Compound, Space group, System, experimental value, Functional, Result
NaBa₂As, #166, element: Na, -, "a learned potential, harmonic, on a structure that the potential relaxed and DFT didn't", "frequency of the softest zone-centre optic mode with a machine-learning interatomic potential (negative when imaginary) 65 cm^-1; MLIP highest zone-center phonon frequency without the non-analytical correction 131 cm^-1; MLIP-predicted frequency of the softest cell-doubling mode (negative for an unstable mode) 17 cm^-1; largest imaginary phonon frequency from a machine-learning potential (given as negative, 0 if none) 0 cm^-1; MLIP maximum phonon frequency 151 cm^-1; average vibrational frequency calculated with a machine-learned force field 85 cm^-1"
RbNa2B3O6, C2/c, element: Na, -, "a learned potential, harmonic, on a structure that the potential relaxed and DFT didn't", "frequency of the softest zone-centre optic mode with a machine-learning interatomic potential (negative when imaginary) 43 cm^-1; MLIP highest zone-center phonon frequency without the non-analytical correction 1571 cm^-1; MLIP-predicted frequency of the softest cell-doubling mode (negative for an unstable mode) -35 cm^-1; largest imaginary phonon frequency from a machine-learning potential (given as negative, 0 if none) -35 cm^-1; MLIP maximum phonon frequency 1577 cm^-1"
Li₂MgF₄, #12, -, -, "a learned potential, harmonic, on a structure that the potential relaxed and DFT didn't", "frequency of the softest zone-centre optic mode with a machine-learning interatomic potential (negative when imaginary) 59 cm^-1; MLIP highest zone-center phonon frequency without the non-analytical correction 614 cm^-1; MLIP-predicted frequency of the softest cell-doubling mode (negative for an unstable mode) 74 cm^-1; largest imaginary phonon frequency from a machine-learning potential (given as negative, 0 if none) 0 cm^-1; MLIP maximum phonon frequency 698 cm^-1; average vibrational frequency calculated with a machine-learned force field 346 cm^-1"
Ti₂ReGe₂, #127, element: Ge, -, "a learned potential, harmonic, on a structure that the potential relaxed and DFT didn't", "frequency of the softest zone-centre optic mode with a machine-learning interatomic potential (negative when imaginary) 78 cm^-1; MLIP highest zone-center phonon frequency without the non-analytical correction 340 cm^-1; MLIP-predicted frequency of the softest cell-doubling mode (negative for an unstable mode) -65 cm^-1; largest imaginary phonon frequency from a machine-learning potential (given as negative, 0 if none) -65 cm^-1; MLIP maximum phonon frequency 357 cm^-1"
Li₂GeWO₆, #146, -, -, "a learned potential, harmonic, on a structure that the potential relaxed and DFT didn't", "frequency of the softest zone-centre optic mode with a machine-learning interatomic potential (negative when imaginary) 181 cm^-1; MLIP highest zone-center phonon frequency without the non-analytical correction 932 cm^-1; MLIP-predicted frequency of the softest cell-doubling mode (negative for an unstable mode) 95 cm^-1; largest imaginary phonon frequency from a machine-learning potential (given as negative, 0 if none) 0 cm^-1; MLIP maximum phonon frequency 941 cm^-1; average vibrational frequency calculated with a machine-learned force field 411 cm^-1"
NaH, #225, element: Na, "highest zone-centre phonon = 500.3 cm⁻¹ (powder, zone-centre TO phonon)", "PET-MAD, harmonic (on a structure that the potential relaxed and DFT didn't)", "frequency of the softest zone-centre optic mode with a machine-learning interatomic potential (negative when imaginary) 485 cm^-1; MLIP highest zone-center phonon frequency without the non-analytical correction 485 cm^-1; MLIP-predicted frequency of the softest cell-doubling mode (negative for an unstable mode) 123 cm^-1; largest imaginary phonon frequency from a machine-learning potential (given as negative, 0 if none) 0 cm^-1; MLIP maximum phonon frequency 894 cm^-1; average vibrational frequency calculated with a machine-learned force field 424 cm^-1"
Re₃SnAs₂P₄, #139, element: Sn, -, "a learned potential, harmonic, on a structure that the potential relaxed and DFT didn't", "frequency of the softest zone-centre optic mode with a machine-learning interatomic potential (negative when imaginary) 109 cm^-1; MLIP highest zone-center phonon frequency without the non-analytical correction 410 cm^-1; MLIP-predicted frequency of the softest cell-doubling mode (negative for an unstable mode) 68 cm^-1; largest imaginary phonon frequency from a machine-learning potential (given as negative, 0 if none) 0 cm^-1; MLIP maximum phonon frequency 410 cm^-1; average vibrational frequency calculated with a machine-learned force field 240 cm^-1"
CsInSnTe4, I222, element: In, -, "PET-OMAD, harmonic (on a structure that the potential relaxed and DFT didn't)", "frequency of the softest zone-centre optic mode with a machine-learning interatomic potential (negative when imaginary) -13 cm^-1; MLIP highest zone-center phonon frequency without the non-analytical correction 201 cm^-1; MLIP-predicted frequency of the softest cell-doubling mode (negative for an unstable mode) -12 cm^-1; largest imaginary phonon frequency from a machine-learning potential (given as negative, 0 if none) -13 cm^-1; MLIP maximum phonon frequency 204 cm^-1"
TiNbSn, #63, element: Sn, -, "a learned potential, harmonic, on a structure that the potential relaxed and DFT didn't", "frequency of the softest zone-centre optic mode with a machine-learning interatomic potential (negative when imaginary) 82 cm^-1; MLIP highest zone-center phonon frequency without the non-analytical correction 265 cm^-1; MLIP-predicted frequency of the softest cell-doubling mode (negative for an unstable mode) 55 cm^-1; largest imaginary phonon frequency from a machine-learning potential (given as negative, 0 if none) 0 cm^-1; MLIP maximum phonon frequency 266 cm^-1; average vibrational frequency calculated with a machine-learned force field 176 cm^-1"
MgHfGe, Pnma, element: Ge, -, "a learned potential, harmonic, on a structure that the potential relaxed and DFT didn't", "frequency of the softest zone-centre optic mode with a machine-learning interatomic potential (negative when imaginary) 89 cm^-1; MLIP highest zone-center phonon frequency without the non-analytical correction 332 cm^-1; MLIP-predicted frequency of the softest cell-doubling mode (negative for an unstable mode) 52 cm^-1; largest imaginary phonon frequency from a machine-learning potential (given as negative, 0 if none) 0 cm^-1; MLIP maximum phonon frequency 335 cm^-1; average vibrational frequency calculated with a machine-learned force field 183 cm^-1"
Ba2PbBrCl5, Cm, -, -, "a learned potential, harmonic, on a structure that the potential relaxed and DFT didn't", "frequency of the softest zone-centre optic mode with a machine-learning interatomic potential (negative when imaginary) 25 cm^-1; MLIP highest zone-center phonon frequency without the non-analytical correction 203 cm^-1; MLIP-predicted frequency of the softest cell-doubling mode (negative for an unstable mode) 18 cm^-1; largest imaginary phonon frequency from a machine-learning potential (given as negative, 0 if none) 0 cm^-1; MLIP maximum phonon frequency 218 cm^-1; average vibrational frequency calculated with a machine-learned force field 116 cm^-1"
CoIrSb2, P-3m1, element: Sb, -, "a learned potential, harmonic, on a structure that the potential relaxed and DFT didn't", "frequency of the softest zone-centre optic mode with a machine-learning interatomic potential (negative when imaginary) 113 cm^-1; MLIP highest zone-center phonon frequency without the non-analytical correction 253 cm^-1; MLIP-predicted frequency of the softest cell-doubling mode (negative for an unstable mode) 57 cm^-1; largest imaginary phonon frequency from a machine-learning potential (given as negative, 0 if none) 0 cm^-1; MLIP maximum phonon frequency 260 cm^-1; average vibrational frequency calculated with a machine-learned force field 148 cm^-1"
Li2LuGa, Fm-3m, element: Lu, -, "a learned potential, harmonic, on a structure that the potential relaxed and DFT didn't", "frequency of the softest zone-centre optic mode with a machine-learning interatomic potential (negative when imaginary) 112 cm^-1; MLIP highest zone-center phonon frequency without the non-analytical correction 387 cm^-1; MLIP-predicted frequency of the softest cell-doubling mode (negative for an unstable mode) 35 cm^-1; largest imaginary phonon frequency from a machine-learning potential (given as negative, 0 if none) 0 cm^-1; MLIP maximum phonon frequency 404 cm^-1; average vibrational frequency calculated with a machine-learned force field 239 cm^-1"
CsRb2KSe2, Cmcm, element: Cs, -, "a learned potential, harmonic, on a structure that the potential relaxed and DFT didn't", "frequency of the softest zone-centre optic mode with a machine-learning interatomic potential (negative when imaginary) -2 cm^-1; MLIP highest zone-center phonon frequency without the non-analytical correction 184 cm^-1; MLIP-predicted frequency of the softest cell-doubling mode (negative for an unstable mode) -20 cm^-1; largest imaginary phonon frequency from a machine-learning potential (given as negative, 0 if none) -20 cm^-1; MLIP maximum phonon frequency 194 cm^-1"
BaAu2Tl3, P6/mmm, element: Ba, -, "a learned potential, harmonic, on a structure that the potential relaxed and DFT didn't", "frequency of the softest zone-centre optic mode with a machine-learning interatomic potential (negative when imaginary) -33 cm^-1; MLIP highest zone-center phonon frequency without the non-analytical correction 139 cm^-1; MLIP-predicted frequency of the softest cell-doubling mode (negative for an unstable mode) -33 cm^-1; largest imaginary phonon frequency from a machine-learning potential (given as negative, 0 if none) -33 cm^-1; MLIP maximum phonon frequency 153 cm^-1"
BaPtSb, #194, element: Sb, -, "a learned potential, harmonic, on a structure that the potential relaxed and DFT didn't", "frequency of the softest zone-centre optic mode with a machine-learning interatomic potential (negative when imaginary) 48 cm^-1; MLIP highest zone-center phonon frequency without the non-analytical correction 186 cm^-1; MLIP-predicted frequency of the softest cell-doubling mode (negative for an unstable mode) 30 cm^-1; largest imaginary phonon frequency from a machine-learning potential (given as negative, 0 if none) 0 cm^-1; MLIP maximum phonon frequency 189 cm^-1; average vibrational frequency calculated with a machine-learned force field 96 cm^-1"
SrInGaTe₄, #23, element: Sr, -, "PET-MAD, harmonic (on a structure that the potential relaxed and DFT didn't)", "frequency of the softest zone-centre optic mode with a machine-learning interatomic potential (negative when imaginary) 44 cm^-1; MLIP highest zone-center phonon frequency without the non-analytical correction 212 cm^-1; MLIP-predicted frequency of the softest cell-doubling mode (negative for an unstable mode) 31 cm^-1; largest imaginary phonon frequency from a machine-learning potential (given as negative, 0 if none) 0 cm^-1; MLIP maximum phonon frequency 217 cm^-1; average vibrational frequency calculated with a machine-learned force field 104 cm^-1"
YPd₃Be₂, #191, element: Be, -, "a learned potential, harmonic, on a structure that the potential relaxed and DFT didn't", "frequency of the softest zone-centre optic mode with a machine-learning interatomic potential (negative when imaginary) 71 cm^-1; MLIP highest zone-center phonon frequency without the non-analytical correction 569 cm^-1; MLIP-predicted frequency of the softest cell-doubling mode (negative for an unstable mode) -45 cm^-1; largest imaginary phonon frequency from a machine-learning potential (given as negative, 0 if none) -45 cm^-1; MLIP maximum phonon frequency 605 cm^-1"
KZn₃Bi₃, #223, element: K, -, "a learned potential, harmonic, on a structure that the potential relaxed and DFT didn't", "frequency of the softest zone-centre optic mode with a machine-learning interatomic potential (negative when imaginary) -56 cm^-1; MLIP highest zone-center phonon frequency without the non-analytical correction 196 cm^-1; MLIP-predicted frequency of the softest cell-doubling mode (negative for an unstable mode) -56 cm^-1; largest imaginary phonon frequency from a machine-learning potential (given as negative, 0 if none) -56 cm^-1; MLIP maximum phonon frequency 196 cm^-1"
CuPSe3, P-31m, element: Cu, -, "PET-OMAD, harmonic, on a structure that the potential relaxed and DFT didn't", "frequency of the softest zone-centre optic mode with a machine-learning interatomic potential (negative when imaginary) 46 cm^-1; MLIP highest zone-center phonon frequency without the non-analytical correction 442 cm^-1; MLIP-predicted frequency of the softest cell-doubling mode (negative for an unstable mode) 18 cm^-1; largest imaginary phonon frequency from a machine-learning potential (given as negative, 0 if none) 0 cm^-1; MLIP maximum phonon frequency 442 cm^-1; average vibrational frequency calculated with a machine-learned force field 165 cm^-1"
Ti₂NiH₂, #139, element: H, -, "a learned potential, harmonic, on a structure that the potential relaxed and DFT didn't", "frequency of the softest zone-centre optic mode with a machine-learning interatomic potential (negative when imaginary) 179 cm^-1; MLIP highest zone-center phonon frequency without the non-analytical correction 1347 cm^-1; MLIP-predicted frequency of the softest cell-doubling mode (negative for an unstable mode) 13 cm^-1; largest imaginary phonon frequency from a machine-learning potential (given as negative, 0 if none) -47 cm^-1; MLIP maximum phonon frequency 1353 cm^-1"
GdScReH₆, #216, element: H, -, "PET-OMat, harmonic, on a structure that the potential relaxed and DFT didn't", "frequency of the softest zone-centre optic mode with a machine-learning interatomic potential (negative when imaginary) 99 cm^-1; MLIP highest zone-center phonon frequency without the non-analytical correction 1718 cm^-1; MLIP-predicted frequency of the softest cell-doubling mode (negative for an unstable mode) 45 cm^-1; largest imaginary phonon frequency from a machine-learning potential (given as negative, 0 if none) 0 cm^-1; MLIP maximum phonon frequency 1750 cm^-1; average vibrational frequency calculated with a machine-learned force field 652 cm^-1"
LiSr₂NTe, #123, element: Sr, -, "PET-MAD, harmonic (on a structure that the potential relaxed and DFT didn't)", "frequency of the softest zone-centre optic mode with a machine-learning interatomic potential (negative when imaginary) 84 cm^-1; MLIP highest zone-center phonon frequency without the non-analytical correction 353 cm^-1; MLIP-predicted frequency of the softest cell-doubling mode (negative for an unstable mode) 43 cm^-1; largest imaginary phonon frequency from a machine-learning potential (given as negative, 0 if none) 0 cm^-1; MLIP maximum phonon frequency 461 cm^-1; average vibrational frequency calculated with a machine-learned force field 190 cm^-1"
Tl₂P₂S₆, #71, element: Tl, -, "a learned potential, harmonic, on a structure that the potential relaxed and DFT didn't", "frequency of the softest zone-centre optic mode with a machine-learning interatomic potential (negative when imaginary) 28 cm^-1; MLIP highest zone-center phonon frequency without the non-analytical correction 655 cm^-1; MLIP-predicted frequency of the softest cell-doubling mode (negative for an unstable mode) 23 cm^-1; largest imaginary phonon frequency from a machine-learning potential (given as negative, 0 if none) 0 cm^-1; MLIP maximum phonon frequency 679 cm^-1; average vibrational frequency calculated with a machine-learned force field 232 cm^-1"
Ba3HfTi2O9, P-3m1, -, -, "a learned potential, harmonic, on a structure that the potential relaxed and DFT didn't", "frequency of the softest zone-centre optic mode with a machine-learning interatomic potential (negative when imaginary) -134 cm^-1; MLIP highest zone-center phonon frequency without the non-analytical correction 804 cm^-1; MLIP-predicted frequency of the softest cell-doubling mode (negative for an unstable mode) -92 cm^-1; largest imaginary phonon frequency from a machine-learning potential (given as negative, 0 if none) -134 cm^-1; MLIP maximum phonon frequency 806 cm^-1"
ordered K₀.₅Na₀.₅AlSi₃O₈, #1, -, -, "a learned potential, harmonic, on a structure that the potential relaxed and DFT didn't", "frequency of the softest zone-centre optic mode with a machine-learning interatomic potential (negative when imaginary) 56 cm^-1; MLIP highest zone-center phonon frequency without the non-analytical correction 1187 cm^-1; MLIP-predicted frequency of the softest cell-doubling mode (negative for an unstable mode) 33 cm^-1; largest imaginary phonon frequency from a machine-learning potential (given as negative, 0 if none) 0 cm^-1; MLIP maximum phonon frequency 1246 cm^-1; average vibrational frequency calculated with a machine-learned force field 517 cm^-1"
CsAsO₂, #40, -, -, "a learned potential, harmonic, on a structure that the potential relaxed and DFT didn't", frequency of the softest zone-centre optic mode with a machine-learning interatomic potential (negative when imaginary) 37 cm^-1; MLIP highest zone-center phonon frequency without the non-analytical correction 848 cm^-1; MLIP-predicted frequency of the softest cell-doubling mode (negative for an unstable mode) -8 cm^-1; MLIP maximum phonon frequency 863 cm^-1
Pd₂AgH₂, #139, -, -, "a learned potential, harmonic, on a structure that the potential relaxed and DFT didn't", "frequency of the softest zone-centre optic mode with a machine-learning interatomic potential (negative when imaginary) 90 cm^-1; MLIP highest zone-center phonon frequency without the non-analytical correction 582 cm^-1; MLIP-predicted frequency of the softest cell-doubling mode (negative for an unstable mode) 52 cm^-1; largest imaginary phonon frequency from a machine-learning potential (given as negative, 0 if none) 0 cm^-1; MLIP maximum phonon frequency 662 cm^-1; average vibrational frequency calculated with a machine-learned force field 269 cm^-1"
Hg₂Nb₂O₇ pyrochlore, -, -, -, "a learned potential, harmonic, on a structure that the potential relaxed and DFT didn't", "frequency of the softest zone-centre optic mode with a machine-learning interatomic potential (negative when imaginary) -140 cm^-1; MLIP highest zone-center phonon frequency without the non-analytical correction 898 cm^-1; MLIP-predicted frequency of the softest cell-doubling mode (negative for an unstable mode) -111 cm^-1; largest imaginary phonon frequency from a machine-learning potential (given as negative, 0 if none) -140 cm^-1; MLIP maximum phonon frequency 914 cm^-1"
AgScTe₂, #160, element: Ag, -, "PET-OMAD, harmonic (on a structure that the potential relaxed and DFT didn't)", "frequency of the softest zone-centre optic mode with a machine-learning interatomic potential (negative when imaginary) 58 cm^-1; MLIP highest zone-center phonon frequency without the non-analytical correction 243 cm^-1; MLIP-predicted frequency of the softest cell-doubling mode (negative for an unstable mode) 16 cm^-1; largest imaginary phonon frequency from a machine-learning potential (given as negative, 0 if none) 0 cm^-1; MLIP maximum phonon frequency 254 cm^-1; average vibrational frequency calculated with a machine-learned force field 116 cm^-1"
LiSn3, Pm-3m, -, -, "a learned potential, harmonic, on a structure that the potential relaxed and DFT didn't", "frequency of the softest zone-centre optic mode with a machine-learning interatomic potential (negative when imaginary) 44 cm^-1; MLIP highest zone-center phonon frequency without the non-analytical correction 202 cm^-1; MLIP-predicted frequency of the softest cell-doubling mode (negative for an unstable mode) 34 cm^-1; largest imaginary phonon frequency from a machine-learning potential (given as negative, 0 if none) 0 cm^-1; MLIP maximum phonon frequency 207 cm^-1; average vibrational frequency calculated with a machine-learned force field 103 cm^-1"
La₂Si₆O₁₅, #167, -, -, "a learned potential, harmonic, on a structure that the potential relaxed and DFT didn't", "frequency of the softest zone-centre optic mode with a machine-learning interatomic potential (negative when imaginary) 63 cm^-1; MLIP highest zone-center phonon frequency without the non-analytical correction 1241 cm^-1; MLIP-predicted frequency of the softest cell-doubling mode (negative for an unstable mode) 37 cm^-1; largest imaginary phonon frequency from a machine-learning potential (given as negative, 0 if none) 0 cm^-1; MLIP maximum phonon frequency 1243 cm^-1; average vibrational frequency calculated with a machine-learned force field 511 cm^-1"